Calculated properties

* BN [P-6m2], +3% uniaxial strain along [1-100], other dimensions held: DFT-LDA (remark: doubtful) mean electron mass 0.75 electron masses
* Mg2Hg2BeZn3S8 [Pm]: r2SCAN meta-GGA density 4.479 g/cm³, mean distance to the nearest neighbour 2.326 Å, lattice constant a 6.740 Å, lattice constant b 3.888 Å, lattice constant c 13.09 Å, β of the conventional cell 100.0 °
* SrPdCuAsSb [P4/nmm]: MACE-MPA-0 (machine-learned potential) elastic constant C44 26.36 GPa, Poisson's ratio (Hill average) 0.338, longitudinal speed of sound in a polycrystal 3.648 km/s, transverse speed of sound in a polycrystal 1.807 km/s, elastic Debye temperature 216.8 K
* strontium scandium niobium oxide (Sr2ScNbO6) [P4/mcc]: vdW-DF2 theoretical band gap 2.83 eV
* tantalum niobium sulfide (TaNbS4) [Cm]: MS-PBEl (remark: doubtful: it includes the strain energy of another functional's geometry) energy relative to the Pm order 0.873 meV/atom
* thallium indium chloride (TlInCl6) [C2]: HSE06+BSE binding energy of the lowest direct exciton 1.367 eV, energy of the lowest bright exciton 2.705 eV
* N [C2221], external pressure of 0.5 GPa: MS1 theoretical smallest direct gap 8.218 eV [experiment: N2 (Pa-3): optical gap = 8.5 eV (film, 6 K, VUV absorption)]
* lithium silver fluoride (Li3AgF6) [R3]: DFT-LDA (remark: doubtful: a missing or small moment may come from starting with too little spin, or none) density of states within about 0.2 eV of the Fermi level 1.019 states/eV per atom
* V-Ru-Zn compound VRu2Zn [Fm-3m]: SCAN volume 13.1 Å³ per atom
* Mn-Nb-Fe compound Mn3NbFe2 [P4/mmm]: HISS net moment 2.67 μB per atom
* Ge5S3Se2 [Immm]: PET-MAD-S 1.6 (machine-learned potential) (remark: without LO-TO splitting) top optical phonon 216 cm⁻¹
* K4Pt2Te3Se [Cm], +1.6% (100) biaxial strain, out-of-plane dimension fixed: r2SCAN meta-GGA mean distance to the nearest neighbour 2.944 Å, shortest distance from Pt to its first shell of neighbours 2.538 Å, longest distance from Pt to its first shell of neighbours 2.673 Å
* niobium titanium phosphide (NbTi3P2) [I4mm]: DFT (PBEsol) shear modulus (Hill average) 95.10 GPa, Young's modulus (Hill average) 242.6 GPa, elastic constant C11 253.8 GPa, elastic constant C12 151.3 GPa, elastic constant C13 112.8 GPa, elastic constant C33 370.5 GPa
* gadolinium hydride (GdH3) [P63/mmc], under biaxial strain of +1% in the (0001) plane: DFT (PBEsol) lattice constant a 3.717 Å, lattice constant c 6.565 Å, density 6.776 g/cm³, mean distance to the nearest neighbour 2.079 Å, shortest distance from H to its first shell of neighbours 2.012 Å, longest distance from H to its first shell of neighbours 2.494 Å [experiment: unstrained GdH3 (Na3As type, P63/mmc): a = 3.75, c = 6.69 Å; unstrained GdH3 (hexagonal): density = 6.57 g/cm³]
* Zr-Ti-Cu-Ag compound Zr4Ti4CuAg3 [I4mm]: SOGGA energy of formation -0.06 eV per atom
* SiS2 [P63/mmc]: DFT-LDA volume 17.1 Å³ per atom [experiment: SiS2 (I-42d): volume = 21.34 Å³/atom (diffraction)]